DFT results

- FrPdSe$_2$ (Cmcm): HISS mean density of states in a window of roughly ±0.2 eV centred on E$_F$ 0.782 states/eV per atom
- Ti$_5$Fe (P4/mmm): TM mean density of states in a window of roughly ±0.2 eV centred on E$_F$ 1.185 states/eV per atom
- Mn$_2$CuSi (P4/mmm): PBEsol+SOC theoretical energy gap 0.0 eV
- Cs$_2$Na$_2$MgZnO$_4$ (C2): DFT-PBEsol average ε$_∞$ 3.662, static refractive index n(0) averaged over directions 1.914
- bismuth sodium titanate (Imm2): DFT-PBEsol atomic volume 11 Å^3/atom
- LaScGe2 (Amm2): DFT-PBEsol intrinsic resistivity at 300 K 62 micro-ohm cm
- AgLuZn (P-62m): SevenNet-l3i5 (machine-learned potential) (remark: doubtful: it relaxed to a cell whose proportions differ from the given one's by over 8%) formation energy from the elements -0.3 eV per atom
- ZrPtPdZn (F-43m): DFT-r2SCAN formation energy from the elements -0.8 eV per atom
- naumannite (silver(I) selenide): SOGGA (remark: doubtful: it relaxed to a cell whose proportions differ from the given one's by over 8%) atomic volume 19 Å^3/atom [experiment: volume 19.80 Å³/atom (diffraction)]
- Zr$_3$Se$_4$TeS (Cm): rVV10 lowest zone-centre optic mode frequency (negative when imaginary) 61.57 1/cm
- BaO (F-43m): DFT-HSE06 theoretical energy gap 3.5 eV [experiment: BaO (Fm-3m): band gap 4.2 eV (single crystal)]
- Pb$_4$F$_4$I$_3$Br (I4mm): DD-r2SCANH theoretical smallest valence-to-conduction band gap at the same k-point 3.368 eV